* GeSiCSn (Pmm2, orthorhombic), pressurized to 12 GPa: PET-MAD-S 1.6 (machine-learned potential) average volume per atom 16.3 Å3/atom
* ordered Sn₀.₃₇₅Si₀.₆₂₅ (Cm, monoclinic): LDA DOS within ~0.4 eV of E_F 0.115 states/eV per atom
* ordered Sc₀.₇₅Ga₀.₂₅N (R3̄m, rhombohedral), -3.6% (0001) biaxial strain: PBEsol calculated E_g 0.16 eV
* Pd2InBi (Pmn21): PBEsol E_form -0.40 eV atom⁻¹
* TiCoPt₂Al₂ (Amm2, orthorhombic): PBE magnetization M 0.02 μB per atom
* hexagonal La₂O₃ (P3̄m1, trigonal), +6.75% [11̄00]/[112̄0] shear strain: PBEsol (remark: without LO-TO splitting) highest-frequency Γ mode without LO–TO splitting 442 cm^-1; vs measured: unstrained La2O3 (P-3m1): highest zone-centre phonon 408 cm⁻¹ (single crystal, Raman spectroscopy)
* ordered Mg₀.₂₅Zn₀.₇₅Se (P3m1, trigonal), +4.5% (0001) biaxial strain: LDA calculated E_g 1.02 eV
* rock-salt CsF (Fm3̄m, cubic): PBEsol unit-cell parameter a 5.979 angstrom, crystal density 4.720 g cm⁻³, average nearest-neighbor distance ⟨d_NN⟩ 2.990 angstrom; vs measured: a = 6.01 Å (rock-salt, 298 K), density 4.64 g/cm³ (single crystal)
* TaNbVN3 (P-6), -3% biaxial strain in the (0001) plane: PBE (remark: doubtful: the k-mesh, or the interpolation on it, may be too coarse) DOS within ~0.2 eV of E_F 0.212 states/eV per atom
* Gd6Os7Al16 (Fm-3m): PBE+U E_form -0.54 eV atom⁻¹
* TiPt3Si3Ge (Pm): revTPSS (remark: doubtful: it includes the strain energy of another functional's geometry) E_form -0.60 eV atom⁻¹
* HfZrSe₂Te₂, freestanding sheet, uniaxial ε = +2% along the shortest lattice translation: PBE DOS within ~0.2 eV of E_F 0.144 states/eV per atom, energy difference ΔE with respect to the unstrained lattice 2.173 meV atom⁻¹, uniaxial stress as force per unit width (positive for tension) 0.774 N/m
* Ca₂TiTeO₆ (C2/m, monoclinic): SevenNet-l3i5 (machine-learned potential) B_0 147 GPa
* elpasolite Cs₂AgSbCl₆: PBEsol harmonic mean of the directional hole effective masses 0.366 m_0
* Ba2ZrPbO6 (Fm-3m): PBE (remark: doubtful) harmonic mean of the directional hole effective masses 1.250 m_0
* Hf₂P (P6̄2m, hexagonal), at the lattice parameters of Ti₂P: RPBE calculated E_g 0.00 eV